- Tl3AsS4 (Pnma): OFR2 a 8.907 Å, cell length b 10.747 Å, c-axis lattice parameter 9.074 Å; vs experimental value: a = 8.894, b = 10.855, c = 9.079 Å (diffraction, on the paper's own axes)
- Ru₂Si₂U (I4/mmm): r2SCAN+rVV10 (remark: without LO-TO splitting) highest Γ-point phonon frequency 428 cm-1; vs experimental value: highest zone-centre phonon = 434 cm⁻¹ (body-centred tetragonal, single crystal, 300 K, Raman scattering)
- CoGe₃La (I4mm): PBE0 net spin moment 0.00 μB per atom
- CdCl2-type nickelous iodide (R3̄m), on the r2SCAN+U+rVV10 structure: r2SCAN+U+rVV10 with independent particles and HSE06's gap high-frequency relative permittivity 5.69
- iron(III) selenite (P6₃/m): BLYP Fe spin moment 3.65 Bohr magnetons
- orthorhombic Ag₈S₆Si: r2SCAN+D3 ΔH_f -0.29 eV atom⁻¹
- K2AgVS4 (Fddd), on the r2SCAN+rVV10 structure: r2SCANh calculated E_g^dir 2.27 eV
- gadolinium monosilicide (Pnma): rev-vdW-DF2 ΔH_f -0.82 eV atom⁻¹
- antifluorite disodium selenide (Fm3̄m), on the r2SCAN+rVV10 structure: r2SCANh calculated bandgap energy 3.22 eV
- rock-salt europium sulphide: optB88-vdW K_0 57 GPa; vs experimental value: bulk modulus = 61 GPa (high-pressure compression)
- szomolnokite (FeSO₄·H₂O) (C2/c): HSE06 (remark: in its own antiferromagnetic order) net spin moment 0.00 μB per atom
- AuLa (Pnma): r2SCAN+rVV10 energy of cohesion 4.89 eV atom⁻¹